First-principles data

Compound, Symmetry, Case, experimental value, Theory, Remark, top zone-centre optical mode [cm⁻¹]
CsCaInBr2Cl4, "C2, No. 5", -, -, r²SCAN, without LO-TO splitting, 260
CdHg3S2Te2, R3m, -, -, Stillinger-Weber (force field), without LO-TO splitting, 328
SrMg4Sc, "F-43m, No. 216", +0.8% uniaxial deformation along [110], -, r²SCAN, without LO-TO splitting, 320
GaAl5P6, "C222, No. 21", -, -, PET-OMAD-S (machine-learned potential), without LO-TO splitting, 442
Mg3PtZn3Ge2, P-62m, -, -, HSE06, without LO-TO splitting, 225
Sc2CH2, P-3m1, "+1% biaxial strain in the (0001) plane, other dimensions held", -, PBEsol, without LO-TO splitting, 1126
PdPt3Ag, "C2/c, No. 15", -, -, PBEsol, without LO-TO splitting, 215
Sr2CrSbO6, "C2/m, No. 12", -, -, PBEsol, without LO-TO splitting, 729
TiNb3B4, Pmm2, -, -, HSE06, without LO-TO splitting, 677
indium orthophosphate (InPO4), "F-43m, No. 216", -, -, r²SCAN, without LO-TO splitting, 1139
Ba2HfO4, "Pbam, No. 55", -, -, SevenNet-l3i5 (machine-learned potential), without LO-TO splitting, 603
Ca2AuBi, "Fm-3m, No. 225", under biaxial strain of -1.5% in the (001) plane, -, PET-OMat-S (machine-learned potential), without LO-TO splitting, 173
OsRuFe2P8, C2/m, +2% uniaxial strain along [001], -, SevenNet-0+D3(BJ) (machine-learned potential), without LO-TO splitting, 424
Co2Fe3, C2/m, -, -, MACE-MPA-0 (machine-learned potential), without LO-TO splitting, 279
hcp K, P63/mmc, -, -, r²SCAN, without LO-TO splitting, 77
magnesium selenide (MgSe), "P42/mnm, No. 136", -, -, PET-OMat-S (machine-learned potential), without LO-TO splitting, 302
KIn2ClBr2, "I4/mmm, No. 139", -, -, PBEsol, without LO-TO splitting, 129
RbK4CuO2Te, "P4/mmm, No. 123", -, -, r²SCAN+D4, without LO-TO splitting, 636
K5PS, "P4/mmm, No. 123", -, -, PET-OMat-S (machine-learned potential), without LO-TO splitting, 173
MgPb4SSe4, "R3m, No. 160", -, -, PBEsol, without LO-TO splitting, 286
lead(II) titanate (PbTiO3), "P21/m, No. 11", -, "PbTiO3 (tetragonal perovskite, P4mm): highest zone-centre phonon 626.8 cm⁻¹ (ceramic, 300 K, unpolarised Raman)", r²SCAN, without LO-TO splitting, 803
LiIrO2, "R-3m, No. 166", -, -, r²SCAN, without LO-TO splitting, 510
barium metatantalate (BaTa2O6), "P-31m, No. 162", -, -, PBEsol, without LO-TO splitting, 759
trinickel boride (Ni3B), "R-3c, No. 167", lattice parameters set to Ni3C values, -, r²SCAN, without LO-TO splitting, 703